Crystal; Space group; Functional; Result; experimental value
RbYbSe2; R-3m; r²SCAN+rVV10; "density ρ 5.83 g/cc; energy relative to competing phases -20 meV/atom; cohesive energy per atom 3.93 eV atom⁻¹; electronic density of states at the Fermi level N(EF) 0.77 per eV per atom"; -
K3AuCl2; I4/mmm; HSE06; theoretical Eg^dir 3.57 eV; -
TlLuF4; Pnma; HSE06; magnetization M 0.0 Bohr magnetons per atom; -
Mn2Co4SnSb; I41/amd; PBE; magnetization M 1.4 Bohr magnetons per atom; Co2MnSn0.5Sb0.5 (alloy, Fm-3m): saturation moment per atom 1.315 μB (5 K, SQUID)
ilmenite FeTiO3; R-3; r²SCAN; theoretical E_gap 0.1 eV; -
BiCl3; Pnma; PBEsol, on the structure from r²SCAN+D4, of the electrons alone; "n (PBEsol) 2.227; birefringence at the GGA-PBEsol level 0.194"; -
Sr2Pd3Au3Ga4; P6/mmm; r²SCAN; V/N 20 Å3/atom; -
Na2TlGaS4; I-4; r²SCAN; "density ρ 3.68 g/cc; energy relative to competing phases 2 meV/atom; cohesive energy per atom 3.27 eV atom⁻¹"; -